crystal & symmetry & method & remark & result & experimental value \\
\hline
HgMoO$_{4}$ & No. 15 & DFT (LDA) & doubtful: it relaxed to a cell whose proportions differ from the given one's by over 8% & atomic volume 12.9 Å³/atom & volume = 13.58 Å³/atom (diffraction) \\
Ir$_{4}$GeSi & No. 123 & MACE-MPA-0 (machine-learned potential) & - & Voigt–Reuss–Hill shear modulus 79.13 GPa; Young's modulus E in the Hill approximation 213.4 GPa; elastic stiffness coefficient c$_{11}$ 336.0 GPa; elastic stiffness coefficient c$_{12}$ 227.1 GPa; elastic stiffness coefficient c$_{13}$ 142.5 GPa; elastic stiffness coefficient c$_{33}$ 411.8 GPa & - \\